First-principles data

HSE06@PBE predicts that a free-standing 2D crystal of germanium monosulfide (in-plane ε_xx = ε_yy = +1.5%) has a calculated minimum direct band gap of 2.113 eV. PBE predicts that PbSrHf2O6 (Pmm2) has a Debye temperature from elastic wave velocities of 361.6 K. HSE06 predicts that cobalt aluminate spinel (at the lattice parameters of CoNi2O4) has a maximum site-projected spin moment of 2.520 Bohr magnetons. In the lab, unstrained CoAl2O4 (spinel, Fd-3m) shows an ordered moment of 1.9 μB (for Co, 3 K, neutron powder diffraction). r2SCAN gives Sc2O2Se (I4/mmm) an effective mass of electrons of 3.18 mₑ. rev-vdW-DF2 gives the barium aluminum telluride BaAl2Te4 (I422) (remark: without LO-TO splitting) a top zone-centre optical mode of 345 cm^-1. r2SCAN gives intermetallic TiCoNi2Al2 (Amm2) (under uniaxial strain of -1.6% in the [010] direction) a largest Ti–ligand distance in the first coordination shell of 3.168 Å and a mean ε_trans of 0.552 %. r2SCAN predicts that Sc2InN3 (P-3m1) (+2% biaxial strain in the (10-10) plane, other dimensions held) has a m_h* (harmonic average over directions) of 0.444 mₑ, a strain energy per atom of 14.16 meV per atom and a mean biaxial stress (tension positive) of 9.163 GPa. LDA predicts that indium(I) bromide (Cmcm) (under uniaxial strain of -1% in the [100] direction) has a lowest optical phonon frequency at Γ (imaginary shown as negative) of 24.60 cm^-1. PET-OMAD-S+D3(BJ) (machine-learned potential) gives ordered ZnCl1.5Br0.5 (P-6m2) a formation enthalpy of -0.91 eV/atom. LAK predicts that ordered In0.125Al0.875N (P3m1) has an effective mass of electrons of 0.62 mₑ. HSE06@PBE gives cubic BaZrO3 (Pm-3m) (started as Amm2) a calculated bandgap energy of 4.97 eV. Measurements on it find a band gap of 4.93 eV (powder, diffuse reflectance). PBE gives the lead scandium bismuth oxide Pb2ScBiO6 (P4/mmm) (under 6 GPa) (remark: doubtful: the gap is so narrow that the bands may be crossed or inverted) a calculated minimum direct band gap of 0.130 eV. PBE gives KYZr2O6 (P4/mmm) an atomic volume of 14.0 Å³ per atom. SevenNet-0 (machine-learned potential) gives InB2P3 (Fmm2) (remark: doubtful: it includes the strain energy of another functional's geometry) a formation enthalpy of 0.20 eV/atom. SevenNet-0 (machine-learned potential) predicts that ordered PbZr0.5Hf0.5O3 (Pmm2) has a lowest optical phonon frequency at Γ (imaginary shown as negative) of -60.41 cm^-1. PBE+D3(BJ) gives β-quartz germania a formation enthalpy of -1.42 eV/atom. Experiment gives GeO2 (phase not stated) a formation enthalpy of -580 kJ/mol (298 K). GLLB-SC gives ordered Ge0.75Si0.25O2 (Immm) an effective mass of electrons of 0.33 mₑ. LDA gives demicheleite-(Br) (bismuth sulfobromide) (under uniaxial strain of +0.75% in the [010] direction) an effective mass of electrons of 0.36 mₑ. PBE gives MgGeZn2O4 (P3m1) (on the lattice of MgCdZn2O4) (remark: without LO-TO splitting) a top zone-centre optical mode of 524 cm^-1. GW (G0W0@PBEsol) gives B1 sodium hydride (+1% biaxial strain parallel to (001)) a calculated bandgap energy of 5.90 eV. GLLB-SC predicts that ordered In0.75Ga0.25P (Cm) (under uniaxial strain of +0.5% in the [001] direction) has a calculated minimum direct band gap of 1.323 eV. Measurements on In0.75Ga0.25P (P63mc) find a band gap of 1.6 eV (nanostructure, 10 K, photoluminescence assigned to band-to-band emission). PBE0@PBE predicts that the magnesium cadmium zinc oxide Mg3CdZn2O6 (P3m1) has a calculated minimum direct band gap of 3.201 eV. SevenNet-0 (machine-learned potential) gives thallium(I) carbonate (C2/m) (+1.5% biaxial strain parallel to (010)) (remark: doubtful: it relaxed to a cell whose proportions differ from the given one's by over 8%) an atomic volume of 19.0 Å³ per atom. r2SCAN predicts that Cd2SO (P4/mmm) (-0.5% biaxial strain parallel to (110)) has a strain energy per atom of 0.470 meV per atom and a mean biaxial stress (tension positive) of -0.905 GPa.